First-principles data

* trigonal Ge$_{2}$Cr$_{2}$O$_{5}$ (space group No. 164): rev-vdW-DF2 density 5.235 g/cm3, average distance from each atom to its closest neighbor 2.056 Å, lattice constant a 2.924 Å, unit cell dimension c 14.11 Å, mean Cr-site bond distance (CN = 6) 1.946 Å
* trigonal ordered W$_{0.75}$Mo$_{0.25}$S$_{1.75}$Se$_{0.25}$ (space group No. 156), -1.5% [1-100] uniaxial strain: PBE+D3(BJ) (remark: doubtful) electron effective mass m* 0.57 m_0
* tetragonal ordered Ba$_{0.5}$Ca$_{0.5}$ZrO$_{3}$ (space group No. 123), at a pressure of 6 GPa: DFT (PBE) volume change -3.593 %
* orthorhombic gallium aluminum arsenide (Ga$_{2}$AlAs$_{3}$) (space group No. 44): GFN1-xTB (tight binding) wavenumber of the lowest-lying optical phonon at the Brillouin zone centre (negative if imaginary) 60.43 cm-1
* Ga3P2As (space group P3m1): DFT (PBEsol) average volume per atom 20.9 Å^3/atom
* trigonal ordered Mo$_{0.5}$W$_{0.5}$Se$_{2}$ (space group No. 164), +2.4% [11-20] uniaxial strain: DFT (PBE) (remark: doubtful) electron effective mass m* 0.57 m_0
* orthorhombic ordered Ta$_{0.5}$Nb$_{0.5}$O$_{2}$ (space group No. 65): DFT-LDA average volume per atom 11.4 Å^3/atom
* cubic TiSrO$_{3}$, -1.6% [111] uniaxial strain: PET-OMAD-S (machine-learned potential) (remark: without LO-TO splitting) highest-frequency Γ mode without LO–TO splitting 535 cm-1 [experiment: unstrained TiSrO3 (cubic perovskite, Pm-3m): highest zone-centre phonon 546 cm⁻¹ (earlier experimental reports)]
* trigonal TiSi$_{2}$C$_{3}$ (space group No. 156), under biaxial strain of -3% in the (0001) plane: GLLB-SC electron effective mass m* 0.67 m_0
* cubic Co-Ni-Fe compound Co$_{3}$NiFe$_{4}$ (space group No. 229), -1.5% [001] uniaxial strain: MACE-MPA-0 (machine-learned potential) average volume per atom 11.6 Å^3/atom
* trigonal Ga$_{2}$InN$_{2}$As (space group No. 156): DFT (PBEsol) lattice constant a 3.547 Å, unit cell dimension c 8.942 Å, density 6.087 g/cm3, average distance from each atom to its closest neighbor 2.096 Å, minimum distance from In to its nearest neighbors 2.171 Å, longest center-to-vertex distance in the In coordination polyhedron 2.182 Å
* Hf2Ni2Al (space group P4/mbm), +0.8% biaxial strain in the (001) plane: DFT (PBE) mean density of states in a window of roughly ±0.2 eV centred on E$_{F}$ 0.631 states/eV per atom, strain-induced change in total energy 0.852 meV/atom, average in-plane normal stress (+ tensile, − compressive) 1.397 GPa